orthorhombic CeTh₂O₆ in Immm, under uniaxial strain of +1.6% in the [001] direction, other dimensions fixed by DFT-r2SCAN (remark: doubtful) => hole effective mass (harmonic mean over directions) 1.328 m_e
AlN in Fm-3m by DFT-PBEsol => volumetric mass density 4.101 g/cm3, avg. NN distance r_NN 2.025 angstrom, lattice constant a 4.049 angstrom, mean bond length between the N site and its 6 nearest neighbours 2.025 angstrom [observed: a = 4.045 Å (powder); AlN (hexagonal, P63mc): density = 3.26 g/cm³ (theoretical)]
tetragonal bismuth oxyselenide in I4/mmm by DFT-PBE (remark: without LO-TO splitting) => highest optical phonon frequency at Γ 426 cm^-1
γ-magnesium dihydride in Pbcn, relaxed from Pca21 by DFT-r2SCAN => mean atomic volume 9.9 Å^3/atom [observed: MgH2 (P42/mnm): volume = 10.27 Å³/atom (diffraction)]
monoclinic AgCo₇Ta₄ in C2/m by DFT-r2SCAN => D(E) averaged from about 0.4 eV below to about 0.4 eV above E_F 1.205 states/eV per atom
Pb2TiSnO6 in Pmm2 by DFT-HSE06 => theoretical E_g^dir 3.154 eV
orthorhombic ordered Na₀.₂₅Rb₀.₇₅H in Pmmm, Pmm2 configuration by PET-MAD-S 1.6 (machine-learned potential) => mean atomic volume 23.6 Å^3/atom
CaMg2Sb2 in P-3m1 by DFT-PBE => theoretical VBM–CBM gap 0.80 eV
Re4S2Se3Te3 in P3m1 by DFT-r2SCAN => theoretical VBM–CBM gap 0.00 eV
Pb6C5Ge in P31m by DFT-PBE => mean atomic volume 21.1 Å^3/atom
Hf3Mo2Ga3 in P63/mcm by DFT (LDA) => volumetric mass density 11.63 g/cm3, avg. NN distance r_NN 2.669 angstrom, lattice constant a 7.700 angstrom, unit-cell edge length c 5.208 angstrom, mean bond length between the Mo site and its 8 nearest neighbours 2.669 angstrom
trigonal GaSbBr in P3̄m1 by PBE+D3(BJ) => D(E) averaged from about 0.2 eV below to about 0.2 eV above E_F 0.400 states/eV per atom
Co2Ge in Pnma, -2.25% uniaxial strain along [100] by PET-OMat-S (machine-learned potential) => E_strained − E_unstrained 4.271 meV per atom, applied uniaxial stress (σ > 0 for tension) -5.435 GPa
melilite-type MgSr₂Ge₂O₇ by DFT-r2SCAN => mean atomic volume 14.9 Å^3/atom
tetragonal lead zirconium oxide in P4mm by rev-vdW-DF2 => m_e* 0.32 m_e
Zr6CN5 in P2/m, +1.2% uniaxial strain along [100] by DFT-r2SCAN => D(E) averaged from about 0.4 eV below to about 0.4 eV above E_F 0.297 states/eV per atom, E_strained − E_unstrained 1.996 meV per atom, applied uniaxial stress (σ > 0 for tension) 4.531 GPa